Calculated properties

Within PET-OMAD-S (machine-learned potential), In₂Al₂AsSb₃ (space group Pmm2, no. 25) is found to have a volume of 30 Å³ per atom.

hcp tin was studied in optB88-vdW, where its volume equals 28 Å³ per atom. Measurements on Sn (I41/amd) find a volume of 27.06 Å³/atom (298 K, diffraction).